Zn$_5$S$_3$Se$_2$ in Cm, #8, gallium-for-zinc substitution (site 3 of 5), doped with 6.67% gallium by DFT (PBE) (remark: doubtful: the moment doesn't fit the electron count, so bands are partly filled on this k-mesh) => net spin magnetization integrated over the cell 0.838 μ_B, largest atomic spin magnetic moment 0.224 μ_B
GeSi$_7$ in Pmm2, #25 by GFN1-xTB (tight binding) => theoretical largest E$_g$ near the Fermi energy 0.317 eV, theoretical highest occupied to lowest unoccupied eigenvalue gap 0.317 eV
wurtzite GaP in P63mc, (11-20) surface, 9.6 Å film by HSE06@PBE => theoretical lowest direct band-gap energy E$_{dir}$ 2.580 eV; vs experiment: GaP (P63mc): band gap 2.19 eV (nanostructure, film, 10 K, photoluminescence excitation)
W$_4$S$_3$Se$_4$Te in P3m1, #156, bismuth-for-selenium substitution (site 3 of 4), 1 in every 12 substituted by rev-vdW-DF2 (remark: doubtful: the moment doesn't fit the electron count, so bands are partly filled on this k-mesh) => net spin magnetization integrated over the cell 0.625 μ_B, largest atomic spin magnetic moment 0.100 μ_B
CuW (110) in P4/mmm, #123, thickness t = 14.9 Å by DFT (PBE) => density of states N(E) averaged over approximately E$_F$ ± 0.2 eV 0.828 states/eV per atom
YScSi2O7 in C2, Bi substituting for Si, 1 in 6 by r2SCAN+D3(BJ)-ATM => net spin magnetization integrated over the cell 1 μ_B, largest atomic spin magnetic moment 0.348 μ_B
1T-chromium ditelluride, 2D sheet, 1 monolayer by r2SCAN+rVV10 => density of states N(E) averaged over approximately E$_F$ ± 0.2 eV 0.409 states/eV per atom, electron spin polarization in an energy window around E$_F$ 50.38 %, largest atomic spin magnetic moment 3.043 μ_B
VSnS4 in P2/m, sheet, 2 layers by PBE+D3(BJ) => cleavage energy 0.4 J/m2
AlBN2 in Cm, (010) surface, 4.0 Å film by optB88-vdW => theoretical energy band gap 1.0 eV
MgGeN2 in P3m1, (11-20) surface, 4.8 Å film by PBE+D3 => conduction band minimum below the vacuum level 4.3 eV
2H-ScCuO2 in P63/mmc, neutral O vacancy, 32-atom cell by DFT (PBE) => max. displacement of host atoms 0.364 Å
Sb$_2$SeSI$_2$ in Pmc2$_1$, #26 by DFT (LDA) => theoretical energy band gap 1.2 eV
1T-TiTe2 in P-3m1, P substituting for Te, 1 in 18 by PBE+D3(BJ) => density of states N(E) averaged over approximately E$_F$ ± 0.4 eV 0.457 states/eV per atom
rock-salt CsCl in Fm-3m, (001) surface, 13.8 Å film by DFT (PBEsol) => theoretical lowest direct band-gap energy E$_{dir}$ 4.734 eV; vs experiment: bulk CsCl (CsCl type, Pm-3m): band gap 8.3 eV (mostly low-temperature values)
molybdenum diboride (MoB$_2$) in P6$_3$/mmc, #194, carbon-for-boron substitution (site 2 of 3), 1 in every 32 substituted by MACE-MPA-0 (machine-learned potential) => energy of substitution 2.2 eV
In3PAsSb in Cm by PET-MAD-S 1.6 (machine-learned potential) => Debye characteristic temperature from elastic data 229.4 K
SnHfSi$_2$O$_8$ in Cmm2, #35, nitrogen-for-oxygen substitution (site 4 of 4), 1 in every 16 substituted by DFT (PBE) => theoretical largest E$_g$ near the Fermi energy 1.065 eV, theoretical highest occupied to lowest unoccupied eigenvalue gap 1.065 eV
Rb3CuO2 in P21/c, K substituting for Rb (site 2 of 3), 1 in 12 by DFT (PBEsol) => unit-cell parameter a 6.670 Å, unit-cell parameter b 9.612 Å, unit-cell parameter c 9.304 Å, mean dopant-site bond length (CN = 3) 2.787 Å, volume change per atom -0.774 %
ε-SnAg$_3$ (100), thickness t = 4.9 Å by PET-OMAD-S (machine-learned potential) => surface energy per unit area 0.8 J/m2
Al$_2$Ga$_3$Sb$_5$ (100) in I$\bar{4}$m2, #119, thickness t = 6.6 Å by PBE+D3(BJ) (remark: doubtful: the gap is so narrow that the bands may be crossed or inverted) => theoretical energy band gap 0.1 eV; vs experiment: Al0.4Ga0.6Sb (alloy, F-43m): band gap 1.16 eV (300 K, cast ingot, p-type 8.6e17 to 2.8e18 cm-3, optical)
Ge2As2Te5 in P-3m1 by r2SCAN+rVV10 => theoretical largest E$_g$ near the Fermi energy 0.371 eV, theoretical highest occupied to lowest unoccupied eigenvalue gap 0.371 eV
SnSi4C5 in I-4m2, As substituting for C (site 3 of 3), 1 in 25 by DFT (PBE) (remark: doubtful: it includes the strain energy of another functional's geometry) => energy of substitution 2.5 eV
cobalt monoselenide (CoSe) in P$\bar{3}$m1, #164, antimony-for-cobalt substitution, 1 in every 18 substituted by DFT (PBEsol) => unit-cell parameter a 3.628 Å, unit-cell parameter c 5.122 Å, mean dopant-site bond length (CN = 8) 2.657 Å, volume change per atom 4.863 %
PbSn$_3$Ge$_2$Si$_2$ in Fmm2, #42 by DFT (LDA) => average volume per atom 27 Å³ per atom
alpha-cristobalite silicon(IV) oxide, antimony-for-silicon substitution, 1 in every 8 substituted by HSE06@PBE => theoretical largest E$_g$ near the Fermi energy 3.252 eV, theoretical highest occupied to lowest unoccupied eigenvalue gap 1.874 eV, net spin magnetization integrated over the cell 1 μ_B, largest atomic spin magnetic moment 0.192 μ_B; vs experiment: undoped SiO2 (amorphous): band gap 8.9 eV (approximate)
LaLu (11$\bar{2}$0) in P$\bar{6}$m2, #187, thickness t = 10.6 Å by PET-OMat-S (machine-learned potential) => surface energy per unit area 0.8 J/m2
VTaN in P4/nmm, #129 by DFT (PBE) => lowest optical-branch frequency at the BZ center (negative for an imaginary mode) 105.8 cm⁻¹
Al3VO6 in R-3 by SevenNet-l3i5 (machine-learned potential) => elastic stiffness c44 95.27 GPa, highest Γ-point phonon frequency of the simulation cell 755.4 cm⁻¹, polycrystalline Poisson's ratio ν (Hill average) 0.299, longitudinal wave speed c$_L$ in a polycrystal 9.412 km/s, transverse sound velocity v$_t$ of the polycrystalline aggregate 5.038 km/s, Debye characteristic temperature from elastic data 798.2 K
AlNiRuTa in P4mm, #99 by DFT (PBEsol) => lowest optical-branch frequency at the BZ center (negative for an imaginary mode) 134.8 cm⁻¹
SnGeSi$_3$ in R3m, #160, antimony-for-tin substitution (site 2 of 2), 1 in every 6 substituted by r2SCAN+rVV10+SOC (remark: doubtful) => density of states N(E) averaged over approximately E$_F$ ± 0.4 eV 0.143 states/eV per atom
bcc indium metal (110), thickness t = 10.5 Å by DFT (LDA) (remark: doubtful) => density of states N(E) averaged over approximately E$_F$ ± 0.2 eV 0.508 states/eV per atom
Ga$_5$P$_2$As$_3$ (100) in Imm2, #44, thickness t = 5.9 Å by HSE06@PBE => VBM depth below vacuum 5.6 eV